Simulation summary

Formula & Symmetry & Case & Method & Result & experiment \\
\hline
(110)-oriented WMoGe2Si2 surface & C2/m, monoclinic & 12.0-Å-thick slab & r2SCAN & calculated band gap 0.00 eV & - \\
C14 SrMg2 & - & - & PET-MAD-S 1.6 (machine-learned potential) & V/N 32.2 Å3/atom & volume = 31.40 Å³/atom (diffraction) \\
rhombohedral BaTiO3 & R3m, rhombohedral & indium at the titanium position, In doping level: 25% & PBEsol & length of lattice vector a 5.744 Å; cell length c 7.046 Å; average nearest-neighbor distance at the 3-coordinate dopant site 2.151 Å; change in average atomic volume 4.414 % & - \\
(110)-oriented thortveitite-type Sc2Si2O7 surface & - & 10.2-Å-thick slab & LDA & electron affinity (EA) 3.47 eV & - \\